PBE run on ZnIn2SnO6 (R-3) finished: volume = 12.9 Å³/atom
r²SCAN run on WSiC2 (P6_3mc) finished: volume = 11.6 Å³/atom
GFN1-xTB (tight binding) run on hcp Ru (P63/mmc) finished: volume = 14.1 Å³/atom; vs expt.: volume = 13.57 Å³/atom (diffraction)
PET-OMat-S (machine-learned potential) run on Ge5SSeTe3 (Cm), +2% [010] uniaxial strain finished: volume = 26.3 Å³/atom
PET-MAD-S 1.6 (machine-learned potential) run on CoRuSi2 (P4mm) finished: volume = 12.0 Å³/atom
r2SCAN+D3(BJ) run on HfSSe (P3m1), biaxially strained by +1.5% in the (0001) plane finished: volume = 24.2 Å³/atom
PBE run on MgSnSiO5 (Amm2), +2.4% [001] uniaxial strain finished: volume = 11.6 Å³/atom
r²SCAN run on Pd8Pb3Si (P-6m2), at 12 GPa finished: volume = 16.0 Å³/atom